* orthorhombic Ba2 In2 O5 in Ima2, +2% uniaxial strain parallel to [010]: SevenNet-0+D3(BJ) (machine-learned potential) volume 17.5 Å³/atom; vs measured: unstrained Ba2 In2 O5 (Ima2): volume 16.97 Å³/atom (diffraction)
* tetragonal Co4 Si1 in I4/m, spin-unpolarized: PBEsol volume 10.0 Å³/atom
* tetragonal Au5 Ta3 in P4/mmm: BEEF-vdW volume 18.1 Å³/atom
* CoNiV2Sb4 in P-3m1: r²SCAN volume 18.2 Å³/atom
* rhombohedral C1 Cu1 N2 in R3̄m: PET-OMAD-S (machine-learned potential) volume 9.8 Å³/atom; vs measured: C1 Cu1 N2 (Cmcm): volume 10.86 Å³/atom (diffraction)
* trigonal ordered Mg₀.₅Zn₀.₅Se in P3m1: r²SCAN volume 24.4 Å³/atom
* chalcopyrite AgInS₂, biaxial ε_∥ = +0.75%, (001) plane: PET-OMAD-S (machine-learned potential) volume 24.0 Å³/atom; vs measured: unstrained AgInS2 (I-42d): volume 24.16 Å³/atom (diffraction)
* triclinic Bi1 Hf1 O6 Sr2 in P1̄: r²SCAN volume 14.6 Å³/atom
* tetragonal Br4 Cl2 Ir1 Rb2 in I4/mmm: r²SCAN volume 30.3 Å³/atom
* cubic Br6 Tl2 W1 in Fm3̄m, biaxial ε_∥ = -2%, (111) plane: PBEsol volume 28.1 Å³/atom
* Hf2CSe in P63/mmc, +1.6% biaxial strain in the (0001) plane: PET-MAD-S 1.6 (machine-learned potential) volume 16.2 Å³/atom
* trigonal S1 Se7 Sn3 Ta1 in P3m1: rVV10 volume 25.6 Å³/atom
* tetragonal Fe1 In5 in I4/mcm: PBEsol volume 21.7 Å³/atom
* rhombohedral Bi1 Fe1 O6 Y2 in R3: PBEsol (remark: not the ground state) volume 13.7 Å³/atom
* monoclinic H7 Sr1 Ta1 in P2₁/m: HSE06 volume 9.9 Å³/atom
* cubic V in Im3̄m: PET-OMat-S (machine-learned potential) volume 13.4 Å³/atom; vs measured: volume 13.85 Å³/atom (300 K, diffraction)
* monoclinic K2 Rb1 S6 Yb3 in C2/m: HSE12 volume 26.5 Å³/atom
* stannite Cu₂HgGeS₄, +1% uniaxial strain parallel to [100]: PET-MAD-S 1.6 (machine-learned potential) volume 19.9 Å³/atom; vs measured: unstrained Cu2HgGeS4 (I-42m): volume 19.84 Å³/atom (diffraction)
* rhombohedral Hf4 La1 O14 Y3 in R3̄m, biaxial ε_∥ = -0.5%, (0001) plane: HSE06 volume 13.1 Å³/atom
* orthorhombic Hg1 Mg1 Pb2 Te4 in Cmmm: PET-MAD-S 1.6 (machine-learned potential) volume 32.1 Å³/atom
* monoclinic Bi2 Ge2 S5 in Cm: PBEsol volume 23.9 Å³/atom
* C4Cl4S3 in P-1: PET-OMAD-S+D3(BJ) (machine-learned potential) volume 19.0 Å³/atom; vs measured: volume 21.18 Å³/atom (180 K, diffraction)
* BaCeMn2O6 in P4/mmm: MACE-MPA-0 (machine-learned potential) volume 12.5 Å³/atom
* tetragonal Al1 Cu1 Ir2 in P4/mmm: PET-OMat-S (machine-learned potential) volume 13.4 Å³/atom